Compound, Symmetry, Case, expt., Theory, Remark, Result
barium strontium titanium oxide (BaSrTi2O6), No. 6, "vanadium incorporated on the Ti sublattice (site 2 of 2), 12.5% V", -, PBEsol, -, total spin moment ms of the cell 0.999 μB; max. atomic spin moment ms 0.720 μB
magnesium zinc oxide (Mg2Zn3O5), No. 160, "neutral Mg self-interstitial, 30-atom cell, from the pure elements", -, r2SCAN, -, E_f 0.8 eV
CoTe2, P-3m1, -, CoTe2 (Pnnm): volume = 21.60 Å³/atom (diffraction), rev-vdW-DF2, -, V/N 22 Å³/atom
Ca, -, "(110)-cut slab, about 14 Å thick", -, PBE+D3, -, E_vac − EF 2.6 eV
scandium zinc indium oxide (Sc3Zn2InO8), No. 8, "neutral Zn monovacancy (site 1 of 2), 28-atom cell", -, PBEsol, -, average outward movement of the atoms coordinating the defect site 0.236 Å; largest displacement of a host atom 0.302 Å
Pb5S2Se3, No. 12, "neutral Se monovacancy (site 2 of 2), 30-atom cell, from the pure elements", -, r2SCAN, doubtful, E_f 2.3 eV
3R-AlCuO2, -, "Mg incorporated on the Al sublattice, under +0.8% of biaxial strain in the (0001) plane, 1 in 7", -, MACE-MPA-0+D3(BJ) (machine-learned potential), -, substitution energy 1.8 eV
fcc Co, -, "substitutional Ni, 12.5% Ni", -, AM05, -, density of states N(E) averaged over approximately EF ± 0.4 eV 1.051 states/eV per atom; spin polarization around the Fermi energy -67.54 %; total spin moment ms of the cell 12.1 μB; max. atomic spin moment ms 1.699 μB
In2Al3As4Sb, R3m, "(11-20) surface, 4.2 Å film", -, LDA, doubtful: it includes the strain energy of another functional's geometry, surface energy per unit area 0.6 J/m²
InGaAl2N4, I-4, "neutral Ga vacancy, 40-atom cell, from the pure elements", -, r2SCAN, -, E_f 7.3 eV
potassium tantalum niobium sulfide (K4TaNb3S12), No. 160, -, -, AM05, -, computed Eg 0.2 eV
hafnium zirconium sulfide (HfZrS4), No. 12, "nanosheet, 1 layer", -, r2SCAN+D3(BJ), -, ionization potential 6.7 eV
HfPtSi, F-43m, "neutral Pt vacancy, 24-atom cell, from the pure elements", -, WC, doubtful: it includes the strain energy of another functional's geometry, E_f 3.5 eV
BiSb3Sn2Te8, No. 6, "nanosheet, 1 layer", -, rev-vdW-DF2, -, formation energy per atom -0.1 eV per atom
orthorhombic LaO3Sc, -, -, -, PBE, -, formation energy per atom -3.5 eV per atom
titanium molybdenum phosphide (TiMoP2), No. 44, "(0 1 0) surface plane, 9.9 Å film", -, PBE, -, density of states N(E) averaged over approximately EF ± 0.2 eV 0.529 states/eV per atom
AlInSe2Te, No. 8, "nanosheet, 1 layer", -, PBE+D3(BJ), -, density of states N(E) averaged over approximately EF ± 0.2 eV 0.118 states/eV per atom
indium phosphide (InP), No. 194, "(10-10) surface plane, 6.7 Å film", -, PBE, -, nearest-neighbor distance averaged over all atoms 2.742 Å; film thickness (nucleus to nucleus) 5.563 Å; min. internuclear distance 2.740 Å
PtCoO2, R-3m, -, -, PBEsol, -, V/N 10 Å³/atom
chalcopyrite AgGaSe2, -, "(1 1 0) surface plane, 6.3 Å film", -, vdW-DF2, doubtful: it includes the strain energy of another functional's geometry, surface energy per unit area 0.3 J/m²
WMoSi4, C2/m, "(100) surface, 11.8 Å film", -, PBE, -, nearest-neighbor distance averaged over all atoms 2.565 Å; film thickness (nucleus to nucleus) 10.30 Å; min. internuclear distance 2.528 Å
intermetallic MnBi, No. 194, "(11-20) surface plane, 6.2 Å film", -, PBEsol, -, E_vac − EF 4.0 eV
bcc Ta, -, "(1 1 0) surface plane, 11.6 Å film", -, r2SCAN, -, density of states N(E) averaged over approximately EF ± 0.2 eV 1.254 states/eV per atom
Ga2NAs, P3m1, "neutral N vacancy (site 2 of 2), 32-atom cell, from the pure elements", -, PBEsol, doubtful: it includes the strain energy of another functional's geometry, E_f 1.8 eV
rocksalt HfN, -, "neutral Hf monovacancy, 32-atom cell", -, PBE, -, density of states N(E) averaged over approximately EF ± 0.4 eV 0.293 states/eV per atom
anosovite-type N5Ta3, -, -, volume = 12.82 Å³/atom (diffraction), PBEsol, -, V/N 13 Å³/atom
HfTiO4, Pc, "(010) surface, 4.7 Å film", -, PBEsol, -, computed minimum direct energy gap 3.837 eV
Al3As3GaP, No. 160, "Si incorporated on the Ga sublattice, 1 in 4", -, mBJ, "doubtful: the moment doesn't fit the electron count, so bands are partly filled on this k-mesh", total spin moment ms of the cell 0.761 μB; max. atomic spin moment ms 0.061 μB
CdZnSeTe, P3m1, "(11-20) surface, 4.3 Å film", -, PBE+D3(BJ), doubtful: it includes the strain energy of another functional's geometry, surface energy per unit area 0.3 J/m²
S2Si, No. 14, "B incorporated on the Si sublattice, 1 in 12", -, PBE+D3(BJ), -, "unit cell dimension a 6.151 Å; lattice parameter b 7.625 Å; c-axis lattice parameter 5.794 Å; ⟨dNN⟩ (dopant site, 4-fold coordination) 1.934 Å; relative change in volume per atom -1.916 %"
hafnium zirconium tin oxide (Hf3ZrSn2O2), No. 5, -, -, PBEsol, doubtful: the cell and its end members may not have kept one structure, ΔH_mix relative to Hf3Zr3O2 (P321) and Hf3Sn3O2 (P321) -53.47 meV/atom
Ca2S3SeZn2, No. 156, "(11-20) surface plane, 8.3 Å film", -, HSE06@PBE, -, computed minimum direct energy gap 3.318 eV